## tantalum ruthenium tin telluride (Ta2Ru2SnTe) (space group I-42d, no. 122)
r²SCAN results
mean atomic volume: 19.5 A^3/atom

## GeV2O7 (space group P-42_1m, no. 113)
r²SCAN results
magnetization M: 0.00 μB per atom

## MgHf4Nb6Sn4C8 (space group P2/m, no. 10), He interstitial
r²SCAN results
He–host binding energy for a single guest atom: -0.57 eV
change in cell volume induced by one extra helium atom: 4.8 Å3

## Ni9Au2O13 (space group Pm)
r²SCAN results
mean atomic volume: 10.2 A^3/atom

## bismuth oxyselenide (Bi2O2Se) (space group I4/mmm, no. 139)
r²SCAN results
ε_elec from r2SCAN: 10.95
expt.: electronic permittivity 13.3 (single crystal, in the basal plane, infrared reflectivity fit)

## AuGe7V16O48 (space group P1, no. 1)
r2SCAN+U results
magnetization M: 0.00 μB per atom

## tungsten nickel boride (WNiB) (space group Pnma, no. 62), (013)-oriented surface, no spin
r²SCAN results
work function Φ: 4.85 eV

## intermetallic Nd2ThPt2 (space group C2/m, no. 12)
r²SCAN results
mean atomic volume: 27.4 A^3/atom

## Sr3La(CN2)2F5 (space group Cm, no. 8)
HSE06 results
mean atomic volume: 14.5 A^3/atom

## potassium manganese germanide (KMn5Ge3) (space group I4/mmm, no. 139)
r²SCAN results
remark: the magnetic order is undecided
magnetization M: 0.45 μB per atom

## copper beryllium aluminum oxide (CuBe3AlO5) (space group P6_3mc, no. 186), (10-10)-oriented surface
r2SCAN+U results
valence band maximum below the vacuum level: 4.80 eV

## Na4B3C21 (space group Amm2)
r2SCAN, from the Fermi surface results
⟨ω_p⟩: 2.91 eV

## intermetallic Nb10ZnAl4 (space group P4_2/mnm, no. 136), compare: mixture
LDA against the same mixture relaxed again results
LDA decomposition energy (compound minus competing-phase mixture): -17 meV per atom

## SbAs3Se6 (space group P2_1/m, no. 11)
r²SCAN results
ε_elec from r2SCAN: 15.58

## barium aluminum carbide (BaAl2C2) (space group P2_1/m, no. 11)
r²SCAN results
formation energy: -0.18 eV per atom

## gallium(II) oxide (GaO) (space group Pbca, no. 61)
rev-vdW-DF2 results
mass density: 4.85 g/cc
decomposition energy ΔE_d (compound minus competing phases): -33 meV per atom

## magnesium orthophosphate (Mg3(PO4)2) (space group P2_1/c, no. 14)
HSEsol results
calculated minimum direct band gap: 6.61 eV
mass density: 3.06 g/cc
decomposition energy ΔE_d (compound minus competing phases): 34 meV per atom
expt.: Mg3(PO4)2 (farringtonite, P21/c): density 2.76 g/cm³ (calculated X-ray density)

## Ba3Sr2Sc4NbO13 (space group P4/mmm, no. 123)
PBEsol results
surface energy for the energetically favored orientation and termination: 0.41 J m⁻²
WF of the most easily formed facet in its most stable termination: 1.57 eV

## indium gallium sulfide (InGaS2) (space group I4/mcm, no. 140)
r2SCAN+rVV10 results
formation energy: -0.73 eV per atom

## Rb2K4Mg3Si3Te6Se6 (space group Cmm2, no. 35)
HSE06 results
calculated band gap: 2.58 eV

## gadolinium manganese tantalum oxide (Gd8MnTa7O32) (space group C2, no. 5)
r²SCAN results
bulk modulus B_0: 159 GPa

## La8Sc8SbAsSe12S8Br2 (space group P1, no. 1)
r²SCAN results
mass density: 4.97 g/cc
decomposition energy ΔE_d (compound minus competing phases): 47 meV per atom
cohesive energy per atom: 5.30 eV per atom

## NaLa(O2)2 (space group Pc, no. 7)
r²SCAN results
mass density: 4.78 g/cc
cohesive energy per atom: 4.68 eV per atom

## W2Te2SeS (space group P-1, no. 2)
r2SCAN+rVV10 results
formation energy: -0.33 eV per atom